At the PBEsol level, zinc-blende SiSn shows a longitudinal sound velocity vl (polycrystalline) of 4.983 km/s, a shear sound speed (polycrystalline) of 2.904 km/s and a Debye temperature ΘD from the average sound velocity of 319.8 K.

At the revTPSS level, BaAl2HfO6 (P4/mmm) (remark: doubtful) shows a hole effective mass (harmonic mean over directions) of 1.858 m_e.

According to PBE, Nb2O5 (Pbam) (at 10 GPa) has a calculated band gap of 1.80 eV. In experiments on Nb2O5 (U3O8 type) at ambient pressure, the band gap is 3.3 eV.

At the PET-OMat-S (machine-learned potential) level, the Ti-Ta-Co compound Ti2TaCo3 (Cm, #8) shows an E_form of -0.17 eV per atom.

At the vdW-DF-C09 level, HfVTi2O8 (Cmmm) shows a total magnetic moment per atom of 0.08 μB per atom.

According to PBE, Ca2AsVO6 (I4/m, #87) has a calculated band gap of 0.00 eV.

According to LDA, the Zr-Ni compound Zr2Ni (I4/mcm, #140) has a DOS within ~0.2 eV of EF of 1.026 states/eV per atom.

At the PET-OMat-S (machine-learned potential) level, the Fe-Pt-Pd-Ni compound FePtPdNi (Pmmm, #47) shows a Voigt–Reuss–Hill shear modulus of 84.35 GPa, an aggregate Young's modulus Y (VRH) of 211.0 GPa, a Poisson's ratio (Hill) of 0.251, a longitudinal sound velocity vl (polycrystalline) of 4.466 km/s, a shear sound speed (polycrystalline) of 2.576 km/s and a Debye temperature ΘD from the average sound velocity of 356.9 K.

According to PBEsol, RuAsP (Pmn2_1, #31) has an atomic volume of 15.4 Å³/atom.

At the EAM (force field) level, the Ag-Al compound AgAl3 (C2/m, #12) (ε_biax = +0.8% in the (001) plane) shows an atomic volume of 16.8 Å³/atom.

At the PBEsol level, rutile nickel fluoride (P4_2/mnm, #136) (ε_biax = +1.2% in the (001) plane) shows a total magnetic moment per atom of 0.00 μB per atom.

At the PET-OMat-S+D3(BJ) (machine-learned potential) level, cubic perovskite calcium hafnate (Pm-3m, #221) (at 6 gigapascals) shows an atomic volume of 13.1 Å³/atom.

At the PBEsol level, cobalt monoboride (Pnma, #62) (uniaxial strain ε = -1.2% along [010]) (remark: doubtful) shows a DOS within ~0.2 eV of EF of 0.240 states/eV per atom.

According to PBEsol, Sn4C3Ge (P3m1, #156) (ε_biax = +0.75% in the (11-20) plane) has a perpendicular strain ε⊥ along the (11-20) normal of -0.553 %.

At the PBE+D3 level, hexagonal cadmium telluride shows an atomic volume of 35.1 Å³/atom. When CdTe (F-43m) is measured, the volume is 34.01 Å³/atom (diffraction).

According to PBE+U, barium cobalt iron fluoride (BaCoFeF7) (C2, #5) has an atomic volume of 13.9 Å³/atom.

At the PET-OMat-S+D3(BJ) (machine-learned potential) level, Ga2TeSe (P-6m2, #187) (ε_biax = -3% in the (0001) plane) shows an atomic volume of 26.0 Å³/atom.

At the r²SCAN level, Cd2SSe (Pmn2_1, #31) shows a calculated minimum direct energy gap of 1.393 eV.

At the SevenNet-0 (machine-learned potential) level, cubic ZrO2 (Fm-3m) (at 10 GPa) shows an atomic volume of 10.9 Å³/atom. As measured, ZrO2 (Fm-3m) at ambient pressure has a volume of 10.99 Å³/atom (diffraction).

According to PBEsol, lanthanum tetraboride (P4/mbm, #127) has a DOS within ~0.4 eV of EF of 0.142 states/eV per atom.

According to PBE, Sn3Se2Te (P-3m1, #164) has an atomic volume of 29.4 Å³/atom.

According to r2SCAN+D3(BJ), InB4N3As2 (Cm, #8) has an E_form of -0.21 eV per atom.

At the r²SCAN level, titanium niobium silicide (TiNbSi4) (F222, #22) shows a DOS within ~0.2 eV of EF of 0.241 states/eV per atom.

According to PBEsol, silicon carbide (Pmma, #51) has a DOS within ~0.2 eV of EF of 0.218 states/eV per atom and a mean carrier speed at the Fermi energy of 7.517 10⁵ m/s.

According to BLYP, scandium aluminum nitride (Sc4Al3N7) (R-3m, #166) (under biaxial strain of +2% in the (0001) plane, other dimensions fixed) has a calculated band gap of 0.53 eV.

According to SevenNet-0 (machine-learned potential), barium titanium zirconium oxide (Ba2TiZrO6) (P4/mmm, #123) has an E_form of -3.19 eV per atom.

According to r²SCAN, a nanosheet of manganese phosphorus trisulfide (remark: not the ground state) has a total magnetic moment per atom of 1.00 μB per atom.

At the PBE level, a nanosheet of Mo3S4Te2 (uniaxially strained by +1.6% along a shortest lattice vector) (remark: doubtful) shows an ionisation energy of 4.79 eV.

According to HSE06, tetragonal lead titanate (P4mm, #99) (ε_biax = -3.6% in the (001) plane) has a calculated band gap of 3.02 eV.

At the MACE-MPA-0 (machine-learned potential) level, mercury magnesium sulfide (HgMg2S3) (P6_3mc, #186) shows a Voigt–Reuss–Hill shear modulus of 17.25 GPa, an aggregate Young's modulus Y (VRH) of 46.75 GPa, a C11 of 78.55 GPa, a C12 of 46.08 GPa, a C13 of 36.02 GPa and a C33 of 90.84 GPa.

According to MACE-MPA-0 (machine-learned potential), SbAl3P3As (Pmm2, #25) has a lowest Γ-point phonon frequency excluding acoustic modes (imaginary reported as negative) of 44.71 cm-1.

At the Stillinger-Weber (force field) level, HgZn7SeTe7 (Pm, #6) shows a lowest Γ-point phonon frequency excluding acoustic modes (imaginary reported as negative) of 36.92 cm-1.